Crystal  Space group  System  Theory  Remark  Result  lab value
MnVO3  R-3  at 6 GPa  DFT-PBE  -  a 4.968 Å; unit-cell edge length c 13.98 Å; mass density 5.131 g/cm³; ⟨dNN⟩ 1.910 Å; shortest Mn–neighbor distance in the first coordination shell 2.003 Å; longest Mn bond length in the first coordination shell 2.162 Å  -
AlB3P4  No. 38  -  GFN1-xTB (tight binding)  -  calculated energy band gap 0.0 eV  -
CuAlS2  P63/mmc  on the lattice of CuGaS2  DFT-HSE06  -  calculated energy band gap 2.5 eV  unstrained CuAlS2 (chalcopyrite, I-42d): band gap = 3.5 eV
NaO8Ta3  No. 59  -  DFT-PBEsol  -  cell volume per atom 14 A^3/atom  NaO8Ta3 (Ibam): volume = 11.05 Å³/atom (diffraction)
MoSe2  -  sheet  DFT-PBE  -  a 3.318 Å; ⟨dNN⟩ 2.541 Å; z_max − z_min of the atomic positions 3.339 Å  -
N2PbSi  No. 187  -  r2SCAN+rVV10  -  calculated energy band gap 0.0 eV  -
ordered Sn0.5Ge0.5  No. 186  -  DFT-r2SCAN  doubtful: it includes the strain energy of another functional's geometry  total energy with respect to the I-4m2 structure -224.8 meV atom⁻¹  -
ordered Sn0.1Si0.4Ge0.5  No. 160  -  DFT-PBE  -  a 4.041 Å; unit-cell edge length c 49.74 Å; mass density 4.207 g/cm³; ⟨dNN⟩ 2.450 Å  -